Simulation summary

Calculations on Pb1 S1 Se3 Sn2 Zn1 in No. 8 with r²SCAN yield a directionally averaged hole effective mass (harmonic mean) of 0.418 m0, a highest zone-center phonon frequency of the computed cell of 247.0 cm-1 and a mixing enthalpy with respect to Cm PbSn2ZnS4 and Cm PbSn2ZnSe4 of 7.237 meV/atom.
Calculations on Ba1 Cl2 O4 Sb2 Sr1 in No. 38 with GGA-PBEsol yield an average high-frequency dielectric constant of 4.209 and an orientationally averaged refractive index in the long-wavelength limit of 2.052.
Calculations on Se1 Zr2 in No. 194 with PET-OMat-S (machine-learned potential) (remark: without LO-TO splitting) yield a highest phonon wavenumber at q = 0 (without LO–TO splitting) of 235 cm-1.
With HSE, we obtain for scandium aluminate in No. 148 a calculated energy band gap of 6.34 eV.
Calculations on epsilon-tantalum nitride in No. 189 with HSE (remark: without LO-TO splitting) yield a highest phonon wavenumber at q = 0 (without LO–TO splitting) of 713 cm-1.
With r²SCAN, we obtain for MnFeIn2 in Fm-3m a theoretical density of 8.207 g cm⁻³, a mean nearest-neighbour (NN) spacing of 2.818 Å, a unit-cell parameter a of 6.507 Å and an average of the 8 shortest interatomic distances from the In site of 2.818 Å.
Experiment gives unstrained InN (P63mc) a volume of 15.39 Å³/atom (diffraction). Calculations on zinc-blende indium nitride (+2.4% uniaxial strain along [111]) with DFT-LDA yield an average volume per atom of 15.3 Å^3/atom.
With GGA-PBEsol, we obtain for Al1 Ga2 P2 Sb1 in No. 44 a unit-cell parameter a of 4.003 Å, a length of lattice vector b of 12.02 Å, a c lattice constant of 5.673 Å, a theoretical density of 4.260 g cm⁻³ and a mean nearest-neighbour (NN) spacing of 2.403 Å.
With GGA-PBEsol, we obtain for Ge6 Si1 Sn1 in No. 156 a minimum optical phonon frequency ω_min at the Γ point (imaginary modes negative) of 41.57 cm-1, a mean κ_lat (T = 300 K) of 23.37 W/m-K, a lattice thermal conductivity perpendicular to the c axis at room temperature of 26.91 W/m-K, a κ_L,c(300 K) of 16.29 W/m-K and a directionally averaged lattice thermal conductivity at room temperature without isotope scattering of 25.81 W/m-K.
Calculations on Cu3 Na1 Se2 in No. 164 with evGW@r²SCAN yield a calculated energy band gap of 1.33 eV.
Calculations on Mg1 Pd1 Si2 Sr1 in No. 119 with DFT-LDA yield a D(E) averaged from about 0.2 eV below to about 0.2 eV above E_F of 0.313 states/eV per atom.
Calculations on TiFeCuIn in F-43m with OFR2 (remark: not the ground state) yield an average volume per atom of 14.5 Å^3/atom.